{"formula": "O4UY", "sg": "I41/amd", "xc": "DFT (r2SCAN)", "largest atomic moment [μB]": 0.95, "magnetisation [T]": 0.15, "lead of parallel spins over the best other order [meV per magnetic atom]": 4}
{"formula": "AsBO5Sr", "sg": "P31", "xc": "DFT (r2SCAN)", "net moment [μB per atom]": 0.0}
{"formula": "BeHfSi", "sg": "P63/mmc", "xc": "DFT (r2SCAN)", "bulk modulus [GPa]": 153}
{"formula": "Al2C5Lu4", "sg": "P2/m", "xc": "DFT (r2SCAN)", "energy of formation [eV per atom]": -0.5}
{"formula": "Ag23PbHgO4(PO4)7", "sg": "P1", "case": "(01-1) surface", "xc": "DFT (r2SCAN)", "remark": "may be polar", "surface energy [J/m²]": 0.5}
{"formula": "CrPPd", "sg": "P-62m", "xc": "DFT-PBEsol", "largest atomic moment [μB]": 2.80, "magnetisation [T]": 0.86, "size of the spin polarisation at Fermi level [%]": 51, "lead of parallel spins over the best other order [meV per magnetic atom]": 50}
{"formula": "AgAu2NbTe4", "sg": "P-42m", "case": "interstitial H", "xc": "the study of a defect (r2SCAN+rVV10, against HSE06's band edges)", "defect's formation energy in mid-gap, under the growth that favours it [eV]": 1.49}
{"formula": "ordered Ga0.5Al1.5O3", "sg": "R3", "experimental value": "Ga0.5Al1.5O3 (alloy, R-3c): band gap = 7.88 eV (film, XPS energy-loss onset)", "xc": "hybrid DFT (HSE06)", "calculated least direct gap [eV]": 6.91}